With Hartree-Fock, we obtain for triclinic ordered Si0.5Ge0.5 in No. 1 a calculated largest energy gap near the Fermi level of 6.182 eV and a calculated energy separation between the highest filled and lowest empty states of 6.182 eV. Measurements on Si0.5Ge0.5 (alloy, amorphous) find an optical gap of 1.43 eV (film, hydrogenated a-Si,Ge:H, about 50 at.% Ge, magnetron sputtered, Tauc plot).
With r²SCAN+D3(BJ), we obtain for Sb in Imma a cell volume per atom of 30.3 Å³ per atom. In the lab, Sb (R-3m) shows a volume of 30.20 Å³/atom (diffraction).
With PBEsol+U+D3, we obtain for substitutional Cu on the Mg site in trigonal SrMg2F6 in No. 162 (1 in 6) a M_tot per cell of 1 μB and a max. atomic spin moment ms of 0.799 μB.
Calculations on Co substituting for Cu (site 1 of 2) in Cu3AsS4 in I-42m (1 in 15) with LDA yield a DOS within ~0.4 eV of EF of 0.375 states/eV per atom.
Calculations on the (101) surface of SrNi4In2 in I4/mcm (5.5 Å film) with MACE-MPA-0 (machine-learned potential) yield a surface formation energy of 1.00 J/m2.
With MACE-MPA-0 (machine-learned potential), we obtain for substitutional Hg on the Al site (site 2 of 2) in monoclinic Ga2AlN3 in No. 6 (1 in 8) a substitutional energy of 6.40 eV.
Calculations on the (100) surface of YNbSi in P4/nmm (9.9 Å film) with r²SCAN+D3(BJ) yield a DOS within ~0.2 eV of EF of 0.974 states/eV per atom.
With SevenNet-0 (machine-learned potential), we obtain for a neutral Se-site vacancy (site 5 of 6) in monoclinic Na2In2GeSe6 in No. 9 (44-atom cell, from the pure elements) a formation energy E_f of 1.92 eV.
Calculations on a 2D sheet of rhombohedral CaZnAsCl in No. 166 (1 layer) with r²SCAN+D3(BJ) yield an ionisation energy of 5.07 eV.
With r2SCAN, we obtain for the (10-10) facet of rhombohedral BaPdAg2Ga4 in No. 166 (3.8 Å film) an average nearest-neighbor distance of 2.622 Å, a slab thickness d between the centres of the outermost atoms of 4.627 Å and a minimum nearest-neighbour distance of 2.442 Å.
With LDA, we obtain for Ag3AsS4 in Pmn21 (remark: doubtful) a calculated largest energy gap near the Fermi level of 0.629 eV.
Calculations on the (11-20) facet of rhombohedral ordered Cd0.2Zn0.8Se0.4Te0.6 in No. 160 (4.2 Å film) with r2SCAN yield a surface formation energy of 0.22 J/m2.
With HISS, we obtain for hexagonal In2AlAs3 in No. 186 a calculated lowest direct band-gap energy E_dir of 1.347 eV.
Calculations on the (1 1 1) facet of cubic Ir3Rh in No. 221 (4.4 Å film) with PBEsol yield a surface formation energy of 2.62 J/m2.
With optB88-vdW, we obtain for trigonal NiAgAl3 in No. 156 a DOS within ~0.4 eV of EF of 0.225 states/eV per atom.
With PBEsol, we obtain for substitutional F on the O site (site 1 of 2) in rhombohedral CaZn2TeO6 in No. 146 (1 in 24) a calculated energy separation between the highest filled and lowest empty states of 0.000 eV.
Calculations on TaMoO4 in Cmmm with HISS yield a calculated bandgap of 0.00 eV.
With HSE06, we obtain for a (010) film of Ir2MnTe6 (about 8 Å thick (on the ordered crystal's own axes), with Rh for the outermost Ir) a DOS within ~0.2 eV of EF of 0.357 states/eV per atom, a spin polarization P close to the Fermi level of -2.07 % and a max. atomic spin moment ms of 4.052 μB.
With HSE06, we obtain for the (1 0 0) facet of tetragonal barium copper sulfur fluoride in No. 129 (12.1 Å film) a calculated lowest direct band-gap energy E_dir of 2.812 eV. In the lab, BaCuSF (P4/nmm) shows a band gap of 3.2 eV (298 K, bulk, undoped).
With HISS+SOC, we obtain for the (101) surface of PtAl4Ge in P4/mmm (6.9 Å film) (remark: doubtful: it includes the strain energy of another functional's geometry) a surface formation energy of 1.01 J/m2.
With PBEsol, we obtain for the (100) surface of HfTaNb in I4mm (8.4 Å film) an electron work function of 3.53 eV.
Calculations on substitutional Al on the Ge site in A15 Cr3Ge (1 in 8) with r²SCAN+rVV10+SOC yield a DOS within ~0.4 eV of EF of 0.694 states/eV per atom.
Calculations on substitutional Mo on the Zn site in chalcopyrite zinc silicon phosphide (1 in 8) with HISS yield a calculated largest energy gap near the Fermi level of 1.383 eV and a calculated energy separation between the highest filled and lowest empty states of 1.383 eV. Experimentally, undoped ZnSiP2 (I-42d) has a band gap of 2.14 eV (124 K, pseudodirect or indirect, weak, E perpendicular to c, possibly defect-related, absorption).
Calculations on orthorhombic Zr3As2 in No. 62 with SevenNet-l3i5 (machine-learned potential) yield a cell volume per atom of 20.4 Å³ per atom.
Calculations on monoclinic ordered Hf0.5Zr0.5Ta0.25Nb0.75Sn in No. 5 with r2SCAN yield a cell volume per atom of 21.1 Å³ per atom.
Calculations on substitutional P on the C site in MAX-phase Ti2GaC (1 in 8) with r²SCAN+D3(BJ) yield a DOS within ~0.4 eV of EF of 0.386 states/eV per atom.
With HSE06, we obtain for the (0 0 1) facet of orthorhombic Ca3InN3 in No. 63 (12.5 Å film) an ionisation energy of 3.97 eV.
Calculations on substitutional Zn on the Mg site (site 1 of 3) in monoclinic Ca6Mg5Al in No. 12 (1 in 10) with rev-vdW-DF2 yield a DOS within ~0.4 eV of EF of 0.747 states/eV per atom.
With r2SCAN, we obtain for the (010) surface of Sc4NS in C2/m (8.4 Å film) a DOS within ~0.2 eV of EF of 0.914 states/eV per atom.
Calculations on substitutional Ta on the Sc site in tetragonal LaSc2Ga2 in No. 139 (1 in 10) with HSE06 yield a substitutional energy of 1.28 eV.
Calculations on orthorhombic IrRh2In3 in No. 65 with PBEsol yield a K0 of 183 GPa.
Calculations on cubic Cr23C6 in No. 225 with HSE06 yield a DOS within ~0.4 eV of EF of 0.516 states/eV per atom.